Crystal, Symmetry, Functional, Remark, Volume [Å³/atom], lab value
Li2In2GeS6, Cc, vdW-DF2, -, 24.7, "volume 22.29 Å³/atom (296 K, diffraction)"
LaSbS2Br2, P21/c, r2SCAN, -, 29.6, volume 28.48 Å³/atom (diffraction)
CaMn2O4, Pbcm, rev-vdW-DF2, -, 10.8, "volume 10.91 Å³/atom (300 K, diffraction)"
marcasite CrSb2, -, r2SCANh, -, 23.6, volume 22.59 Å³/atom (diffraction)
Pt2Al3, P-3m1, AM05, -, 15.8, -
Sr2ZnSn2OS6, P-42_1m, optB86b-vdW, -, 24.6, -
CdI2-type VCl2, P-3m1, r2SCANh, -, 22.7, -
NaBO2, R-3c, r2SCAN, -, 10.8, volume 11.08 Å³/atom (diffraction)
Na2W2O7, Cmce, HSE06+D3, D3 may have made this false, 14.0, volume 14.36 Å³/atom (diffraction)
uvarovite garnet Ca3Cr2Si3O12, -, r2SCAN, -, 10.8, volume 10.79 Å³/atom (diffraction)
B2 RhGa, -, r2SCAN+D4, -, 13.4, volume 13.55 Å³/atom (diffraction)
L21 Pd2MnSn, -, B3LYP, -, 17.4, volume 16.25 Å³/atom (diffraction)
jamesonite Pb4FeSb6S14, -, PBEsol, -, 22.6, volume 23.81 Å³/atom (diffraction)
chalcopyrite AgAlS2, I-42d, r2SCAN, -, 21.2, volume 20.80 Å³/atom (diffraction)
rock-salt EuS, Fm-3m, HSE06, -, 26.6, volume 26.58 Å³/atom (diffraction)
CaC2-type LaC2, -, B3LYP, -, 17.6, volume 16.95 Å³/atom (diffraction)